DFT results

DFT-LDA predicts that silver arsenide (Ag3As) (Pmm2) (remark: doubtful: it includes the strain energy of another functional's geometry) has a formation enthalpy of 0.14 eV/atom.
SevenNet-0 (machine-learned potential) predicts that brookite titanium dioxide (ε_biax = +1.5% in the (100) plane) has a V/N of 11.2 Å³ per atom. In the lab, unstrained TiO2 (Pbca) shows a volume of 10.72 Å³/atom (diffraction).
r2SCAN meta-GGA predicts that InNbS2 (P-6m2) (remark: doubtful) has an average Fermi velocity of 4.608 10⁵ m/s.
DFT (PBE) gives Al2Mn6Nd3 (I-42m) a length of lattice vector a of 9.396 Å and a cell parameter along the c axis of 9.463 Å.
DFT (PBE) gives chalcopyrite copper gallium sulfide (starting from the monoclinic Cc structure) a formation enthalpy of -0.58 eV/atom.
DFT (PBEsol) gives SnZrC2 (P-4m2) a calculated electronic band gap of 0.30 eV.
PBEsol+D3 predicts that RbMg2AsSe (I-4m2) (-0.5% biaxial strain in the (001) plane) has a min. optical phonon freq. at Γ (imag. as negative) of 47.37 cm⁻¹.
SevenNet-0+D3(BJ) (machine-learned potential) predicts that AlInCu2O4 (P2/m) has a V/N of 11.9 Å³ per atom.
r2SCAN meta-GGA predicts that cuprous oxide (Cu2O) (Pn-3m) (ε_biax = -1.2% in the (001) plane) has a ρ of 6.178 g cm⁻³, a nearest-neighbor distance averaged over all atoms of 1.842 Å, a minimum first-shell distance around Cu of 1.842 Å, a largest Cu–ligand distance in the first coordination shell of 1.842 Å and a strain component in the direction normal to (001) of 2.132 %. Experimentally, unstrained Cu2O (cuprite, Pn-3m) has a density of 5.9 g/cm³.
r2SCAN meta-GGA predicts that scandium tantalate (ScTaO4) (P-4m2) has a calculated electronic band gap of 3.07 eV.
MACE-MPA-0 (machine-learned potential) gives Ga2CO (P-6m2) (remark: without LO-TO splitting) a highest optical phonon frequency at Γ of 473 cm⁻¹.
PET-OMat-S (machine-learned potential) predicts that Sn2RbCsCl6 (P4/mmm) has a formation enthalpy of -1.59 eV/atom.